Simulation summary

Eu2Co6Be9Si2 (space group R-3m) / PBE / formation energy -0.07 eV/atom
NaMnSe2 (space group Pm) / r2SCAN / formation energy -0.84 eV/atom
MnN (space group F-43m) / r2SCAN / formation energy -0.44 eV/atom
tetragonal Bi4La2Pt3Sr (space group I-42d, tetragonal) / r2SCAN / formation energy -0.92 eV/atom
tetragonal As2Ba2Cs3I (space group P4/nmm, tetragonal) / PBE / formation energy -0.94 eV/atom
orthorhombic AsGeLa2 (space group Cmcm, orthorhombic) / r2SCAN / formation energy -1.37 eV/atom
orthorhombic Co6TaTi (space group Amm2, orthorhombic) / r2SCAN / formation energy -0.09 eV/atom
hexagonal Na2S (space group P63/mmc, hexagonal) / HSE06 / formation energy -1.07 eV/atom; vs measured: Na2S (Fm-3m): formation enthalpy = -386.6 kJ/mol (298 K)
Mo2IrB6 (space group Cmcm) / r2SCAN / formation energy -0.37 eV/atom
cubic At2Ru (space group Fd-3m, cubic) / r2SCAN / formation energy 0.14 eV/atom
tetragonal As4Sc3Ti (space group P4/mmm, tetragonal) / r2SCAN / formation energy -1.42 eV/atom
hexagonal Ca5Sn3 (space group P63/mcm, hexagonal) / r2SCAN / formation energy -0.72 eV/atom
monoclinic Al2CdS3Se (space group P21, monoclinic) / r2SCAN / formation energy -1.11 eV/atom
orthorhombic As2NaPtRb (space group Cmme, orthorhombic) / r2SCAN / formation energy -0.54 eV/atom
orthorhombic CuLi2Mn3P3 (space group Pmmn, orthorhombic) / r2SCAN / formation energy -0.63 eV/atom
triclinic Ba6Nb2O11 (space group P1, triclinic) / PBE / formation energy -2.78 eV/atom
tetragonal Ag2KS4Sb (space group I-42m, tetragonal) / r2SCAN+rVV10 / formation energy -0.48 eV/atom
hexagonal HfIr2 (space group P63/mmc, hexagonal) / r2SCAN / formation energy -0.73 eV/atom
BiGaTeO6 (space group P312) / r2SCAN / formation energy -1.49 eV/atom
AlB2Mn2 MAB phase, spin-restricted / r2SCAN / formation energy -0.34 eV/atom
orthorhombic Al2HgO4 (space group P212121, orthorhombic) / r2SCAN / formation energy -2.39 eV/atom
rhombohedral BiRbTe2 (space group R-3m, rhombohedral) / PBE / formation energy -0.62 eV/atom
tetragonal AsLi4PbRh2 (space group I-42d, tetragonal) / PBE / formation energy -0.43 eV/atom
monoclinic RaSe2Sn (space group Cm, monoclinic) / vdW-DF-cx / formation energy -1.21 eV/atom
tetragonal Cs3InSn5 (space group I4mm, tetragonal) / r2SCAN / formation energy -0.26 eV/atom
monoclinic Hg3O3ScTl3 (space group C2/m, monoclinic) / r2SCAN+rVV10 / formation energy -1.25 eV/atom
CuMo2Cl7 (space group P21/m) / r2SCAN+rVV10 / formation energy -1.10 eV/atom
orthorhombic C2N2Pd (space group Fdd2, orthorhombic) / r2SCAN+rVV10 / formation energy 0.38 eV/atom; vs measured: C2N2Pd (phase not stated): formation enthalpy = 205.4 kJ/mol (298 K)
tetragonal CuH2Ti2 (space group I4/mmm, tetragonal) / r2SCAN / formation energy -0.33 eV/atom
tetragonal AsPrZr (space group I4/mmm, tetragonal) / r2SCAN+rVV10 / formation energy -1.14 eV/atom
AgIn5Te8 (space group P-42m) / r2SCAN+rVV10 / formation energy -0.40 eV/atom; vs measured: formation enthalpy = -507 kJ/mol (at 298 K, by electromotive force measurements)
cubic AsPdSr2 (space group Fm-3m, cubic) / r2SCAN / formation energy -0.86 eV/atom